CH3O3 (P2_1/c)
functional: HSE06
calculated direct gap Eg^dir: 5.16 eV
calculated band gap in the presence of spin-orbit coupling: 5.16 eV

TaNb2Au (Cmmm)
functional: r2SCAN
Nb NQCC (absolute value): 40.0 MHz
highest Nb NQR frequency: 6.66 MHz

CsHf2(PO4)3 (R-3c)
functional: r2SCAN
Hf NQCC (absolute value): 628 MHz
highest Hf NQR frequency: 135 MHz
main component Vzz of the EFG tensor at P: -0.84 ×10²¹ V/m²
asymmetry parameter of the electric field gradient at P: 0.67

Ba6Pd2PtAg (R3)
functional: r2SCAN
calculated band gap Eg: 0.00 eV

Rb2Pb(SeO3)2 (R-3m)
functional: HSE06
calculated direct gap Eg^dir: 4.77 eV
calculated band gap in the presence of spin-orbit coupling: 3.99 eV
calculated smallest direct gap including spin–orbit coupling (SOC): 4.44 eV

cesium nickel trichloride (CsNiCl3) (P6_3/mmc)
functional: r2SCAN+U+rVV10
electron effective mass: 13.00 mₑ

Dy3NiGaSe7 (P63)
functional: HSE06
remark: 4f levels left out
calculated band gap Eg: 2.22 eV

Pd6AgAu (C2/m)
functional: r2SCAN
shear modulus G: 47.0 GPa
Young's modulus E: 129 GPa
Poisson ratio (ν): 0.37
mass per unit volume: 12.6 g/cm3
modulus of hydrostatic compression: 168 GPa
universal anisotropy index A^U: 1.6

ScHf3Rh4 (Pmmm)
functional: r2SCAN
3d-projected electron count per Sc site in the occupied bands: 1.7
band center ε_3d − EF of occupied Sc states: -2.82 eV
5d-projected electron count per Hf site in the occupied bands: 2.9
band center ε_5d − EF of occupied Hf states: -3.31 eV
4d-projected electron count per Rh site in the occupied bands: 8.3
band center ε_4d − EF of occupied Rh states: -3.34 eV

Sm2Zn17 (P6_3/mmc)
functional: r2SCAN
cell volume per atom: 15.7 Å^3/atom
expt.: Sm2Zn17 (R-3m): volume = 16.31 Å³/atom (diffraction)

Li4MnFe3O8 (C2/m)
functional: r2SCAN+U
energy separation to the next valence band of the same spin: 0.41 eV

Pt2Cu3 (C2/m)
functional: r2SCAN
electronic DOS at the Fermi energy: 0.49 per eV per atom